{"formula": "tetragonal MgNdSi2", "sg": "I41/amd, no. 141", "xc": "r²SCAN", "atomic volume [Å³/atom]": 21}
{"formula": "Tl4In2Cr3Ti3Se16", "sg": "P-1", "xc": "r²SCAN", "atomic volume [Å³/atom]": 27}
{"formula": "tetragonal Ga2Fe4Ca", "sg": "P42/mnm, no. 136", "xc": "r²SCAN", "atomic volume [Å³/atom]": 16}
{"formula": "Ba3SbTe", "sg": "P3m1", "xc": "vdW-DF3-opt2", "atomic volume [Å³/atom]": 52}
{"formula": "orthorhombic ordered Mg0.75Zn0.25Te", "sg": "Pmn21, no. 31", "xc": "HSE", "atomic volume [Å³/atom]": 33}
{"formula": "trigonal WAl2O6", "sg": "P321, no. 150", "xc": "r²SCAN", "atomic volume [Å³/atom]": 10}
{"formula": "ZrCuH", "sg": "P4/nmm", "xc": "r²SCAN", "atomic volume [Å³/atom]": 12}
{"formula": "rhombohedral Nb8Na7O24", "sg": "R3, no. 146", "xc": "r²SCAN", "atomic volume [Å³/atom]": 12}
{"formula": "orthorhombic Ir2Co", "sg": "Immm, no. 71", "xc": "r²SCAN", "atomic volume [Å³/atom]": 13}
{"formula": "Ta11Ru6Hg2", "sg": "P4/nmm", "xc": "GGA-PBEsol", "atomic volume [Å³/atom]": 17}
{"formula": "K3TaF8", "sg": "P63mc", "xc": "r²SCAN+rVV10", "atomic volume [Å³/atom]": 15, "experiment": "volume = 15.53 Å³/atom (298 K, diffraction)"}
{"formula": "orthorhombic RuK4Sb3F24", "sg": "Pmmm, no. 47", "xc": "r²SCAN", "atomic volume [Å³/atom]": 16}
{"formula": "LiZn2AlO4", "sg": "Pmn21", "xc": "r²SCAN+rVV10", "atomic volume [Å³/atom]": 11}
{"formula": "tetragonal CoLuSi", "sg": "P4/nmm, no. 129", "xc": "r²SCAN", "atomic volume [Å³/atom]": 16}
{"formula": "TaPt4Zn3", "sg": "P4/mmm", "xc": "r²SCAN", "atomic volume [Å³/atom]": 15}
{"formula": "cubic GaMn4Se4S4", "sg": "F-43m, no. 216", "xc": "r²SCAN+rVV10", "atomic volume [Å³/atom]": 20}
{"formula": "hexagonal TiLa3Sb5", "sg": "P63/mcm, no. 193", "xc": "r²SCAN+rVV10", "atomic volume [Å³/atom]": 28}
{"formula": "MgBeSi2O3N2", "sg": "P63/mmc", "xc": "r²SCAN", "atomic volume [Å³/atom]": 10}
{"formula": "InAl3N4", "sg": "I-42m", "xc": "r²SCAN", "atomic volume [Å³/atom]": 12}
{"formula": "cubic BeNi3B", "sg": "Im-3, no. 204", "xc": "r²SCAN", "atomic volume [Å³/atom]": 10}
{"formula": "tetragonal SnSr4Te2", "sg": "I-42d, no. 122", "case": "non-spin-polarized", "xc": "r²SCAN", "atomic volume [Å³/atom]": 36}
{"formula": "Ag2Hg2InV3O12", "sg": "Cc", "xc": "r²SCAN", "atomic volume [Å³/atom]": 14}
{"formula": "rhombohedral SnZr4S8", "sg": "R-3m, no. 166", "xc": "r²SCAN", "atomic volume [Å³/atom]": 24}
{"formula": "rhombohedral ScGeTe3", "sg": "R-3, no. 148", "xc": "r²SCAN+rVV10", "atomic volume [Å³/atom]": 31}